crystal & symmetry & system & method & remark & highest Γ-point phonon frequency [cm^-1] & measured \\
\hline
tetragonal Zr$_5$Li & No. 123 & - & MACE-MPA-0 (machine-learned potential) & without LO-TO splitting & 292 & - \\
tetragonal MgHg$_4$STe$_4$ & No. 119 & biaxially strained by +1.5% in the (001) plane, cell otherwise fixed & N12 & without LO-TO splitting & 255 & - \\
orthorhombic SrPbTi$_2$O$_6$ & No. 25 & - & PET-OMat-S (machine-learned potential) & doubtful: it relaxed to a cell whose proportions differ from the given one's by over 8%; without LO-TO splitting & 749 & - \\
HfReSe2Te2 & P-6m2 & - & rVV10 & without LO-TO splitting & 235 & - \\
rhombohedral CuSnAsSe & No. 160 & - & SevenNet-l3i5 (machine-learned potential) & without LO-TO splitting & 216 & - \\
Bi2S2Se & Immm & - & vdW-DF3-opt2 & without LO-TO splitting & 209 & - \\
orthorhombic W$_3$Ag & No. 71 & - & EAM (force field) & doubtful: it relaxed to a cell whose proportions differ from the given one's by over 8%; without LO-TO splitting & 227 & - \\
orthorhombic ordered Cd$_{0.75}$Zn$_{0.25}$Se & No. 38 & +3.6% shear deformation between [010] and [100] & r²SCAN & without LO-TO splitting & 194 & - \\
tetragonal RuRh$_2$Pt & No. 119 & +1.5% [001] uniaxial strain, lateral dimensions fixed & PET-OMat-S (machine-learned potential) & without LO-TO splitting & 192 & - \\
orthorhombic TiMo$_5$ & No. 65 & keeping the VMo$_5$ lattice & PET-OMat-S (machine-learned potential) & without LO-TO splitting & 284 & - \\
orthorhombic Ca$_2$NiAuIn$_4$ & No. 38 & - & GGA-PBEsol & without LO-TO splitting & 192 & - \\
monoclinic LiHgBr$_3$ & No. 12 & biaxially strained by +1% in the (001) plane, cell otherwise fixed & r2SCAN+D3(BJ) & without LO-TO splitting & 278 & - \\
rhombohedral InAl$_4$P$_2$Sb$_3$ & No. 160 & - & GGA-PBEsol & without LO-TO splitting & 418 & - \\
rhombohedral HfSi$_5$C$_6$ & No. 146 & +3% (0001) biaxial strain & r²SCAN & without LO-TO splitting & 837 & - \\
Hf3S2Se2Te2 & P3m1 & - & r2SCAN+rVV10 & without LO-TO splitting & 293 & - \\
rhombohedral CsLuO$_2$ & No. 166 & - & SG4 & without LO-TO splitting & 470 & - \\
ScRh2Si2 & I4/mmm & - & DFT-LDA & without LO-TO splitting & 534 & - \\
KMgRhH6 & F-43m & - & GGA-PBEsol & without LO-TO splitting & 1908 & - \\
monoclinic PbO$_2$ (lead dioxide) & No. 12 & pressure: 3 GPa & r²SCAN & without LO-TO splitting & 657 & PbO2 (P42/mnm) at ambient pressure: highest zone-centre phonon 653 cm⁻¹ (Raman) \\
monoclinic Ge$_3$PbC$_4$ & No. 6 & - & HSE & without LO-TO splitting & 1061 & - \\
Sc2PBi & P63/mmc & - & DFT-LDA & without LO-TO splitting & 344 & - \\
BeAg2TiO4 & I-42m & - & r2SCAN+D3(BJ) & without LO-TO splitting & 740 & - \\
tetragonal Ga$_2$Se$_2$Te & No. 109 & +1.5% (100) biaxial strain & GGA-PBEsol & without LO-TO splitting & 280 & - \\
cubic Mg$_3$GaO & No. 221 & - & HISS & without LO-TO splitting & 385 & - \\
tetragonal LaAgMgAl$_4$ & No. 123 & keeping the LaAgMgIn$_4$ lattice & PET-OMAD-S (machine-learned potential) & without LO-TO splitting & 223 & - \\
Sn2SiS3Se3 & P3m1 & on the lattice of Sn2GeS3Se3 & rVV10 & without LO-TO splitting & 410 & - \\
tetragonal yttrium oxyfluoride & No. 129 & - & GGA-PBEsol & without LO-TO splitting & 541 & - \\
trigonal Hf$_2$Ti$_2$O & No. 164 & - & GGA-PBEsol & without LO-TO splitting & 458 & - \\
orthorhombic Nb$_3$V$_2$Cr & No. 65 & +1.2% (001) biaxial strain & HSE & without LO-TO splitting & 281 & - \\
orthorhombic MgZrCo & No. 63 & pressure: 9 GPa & GGA-PBEsol & without LO-TO splitting & 327 & - \\
monoclinic NaN$_3$ (sodium azide) & No. 12 & - & GGA-PBEsol & without LO-TO splitting & 2212 & - \\
cubic ordered LiCl$_{0.75}$Br$_{0.25}$ & No. 221 & +2.4% (001) biaxial strain & WC & without LO-TO splitting & 350 & - \\